Simulation summary

| Crystal | Symmetry | System | Theory | Result | experimental value |
|---|---|---|---|---|---|
| trigonal Co8Ga7Ge5 | No. 156 | - | DFT-r2SCAN | crystal density 8.27 g/cc; energy relative to competing phases 33 meV per atom; cohesive energy 3.98 eV atom⁻¹; density of states at the Fermi level 0.52 per eV per atom | - |
| ilmenite-type NiMnO3 | - | - | r2SCANh | calculated energy gap 2.97 eV | NiMnO3 (rhombohedral, R-3): band gap 2.2 eV (nanostructure, UV-visible absorption) |
| Ni(NO3)2·2H2O | P21/c | (111) surface | r2SCAN+U+rVV10 | surface energy 0.38 J m⁻² | - |
| tetragonal Mg2OTe | No. 129 | - | the study of doping limits (r2SCAN, against HSE06's band edges) | Fermi-level limit for hole doping, measured upward from the top of the valence band 0.06 eV; n-type doping limit (E_CBM − EF) 0.21 eV | - |